First-principles data

Measurements on unstrained SiC (6H, P63mc) find a band gap of 3.02 eV (low temperature). Calculations on SiC (space group P42/mnm) (-0.8% biaxial strain in the (001) plane) with HSE yield a theoretical Eg of 3.03 eV.
Calculations on AlHf2O (space group No. 194) (using the Ti2AlO cell parameters) with r²SCAN yield a theoretical Eg of 0.00 eV.
Calculations on F6NaRb2Tl (space group No. 148) with HSE yield a theoretical Eg of 5.67 eV.
Calculations on F6InNaSn (space group No. 149) ((0001)-plane biaxial strain: +1%) with mTASK yield a theoretical Eg of 5.70 eV.
With HSE, we obtain for HfK2Se3SnTe (space group No. 6) a theoretical Eg of 0.75 eV.
Calculations on Mo5Nb2Ta (space group No. 139) ((001)-plane biaxial strain: -1.5%) with HSE12+SOC yield a theoretical Eg of 0.00 eV.
With LDA, we obtain for SrAg2Te2 (space group P-3m1) a theoretical Eg of 0.80 eV.
With CAM-B3LYP, we obtain for vacancy-ordered double perovskite caesium hexachlorogermanate a theoretical Eg of 6.67 eV.
Calculations on Li2BeSnSe4 (space group I-4) with TM yield a theoretical Eg of 2.15 eV.
With ωB97X, we obtain for As4BeHgSn2 (space group No. 121) a theoretical Eg of 4.27 eV.
With GGA-PBEsol, we obtain for ordered LiSn0.5Ge0.5Se1.5S0.5 (space group No. 8) ((100)-plane biaxial strain: +0.8%) a theoretical Eg of 1.43 eV.
With r²SCAN, we obtain for BInNP (space group No. 156) (under 7.5 GPa pressure) a theoretical Eg of 0.21 eV.
Experiment gives unstrained NOTa (C2/m) a band gap of 2.03 eV (powder, optical). With HSE, we obtain for gamma-NOTa ((100)-plane biaxial strain: +2.4%, cell clamped out of plane) a theoretical Eg of 3.02 eV.
With HSE, we obtain for ordered Sn0.125Ge0.125Si0.75 (space group No. 6) (+0.75% shear deformation between [100] and [001]) a theoretical Eg of 0.44 eV.
Calculations on ordered GeS0.2Se0.6Te0.2 (space group No. 160) ((0001)-plane biaxial strain: +1%) with r2SCAN+SOC yield a theoretical Eg of 0.36 eV.
Experimentally, Ga0.75Al0.25As (alloy, F-43m) has a band gap of 1.81 eV (film, 300 K, direct, reflectivity). With HSE, we obtain for Ga3AlAs4 (space group Cm) a theoretical Eg of 0.82 eV.
Calculations on C4CaHgN4S4 (space group No. 82) with rVV10 yield a theoretical Eg of 2.28 eV.
Calculations on Pd2AuSn2 (space group P3m1) with SOGGA yield a theoretical Eg of 0.00 eV.
With HSE, we obtain for AgBrHI (space group No. 6) a theoretical Eg of 1.53 eV.
Calculations on PdMn8 (space group I4/mmm) (on the lattice of PdNi8) with HSE (remark: doubtful: it relaxed to a cell whose proportions differ from the given one's by over 8%) yield a theoretical Eg of 0.00 eV.
Calculations on AlBO4Zn (space group No. 82) ((001)-plane biaxial strain: +1.6%) with DD-r2SCANH yield a theoretical Eg of 7.91 eV.
With HSE12s, we obtain for Mg2Sc2Au3Zn (space group P-4m2) a theoretical Eg of 0.00 eV.
With AM05, we obtain for Hf2Ru (space group No. 123) a theoretical Eg of 0.00 eV.
Calculations on TiNbGaAl (space group Pmmm) with HISS yield a theoretical Eg of 0.00 eV.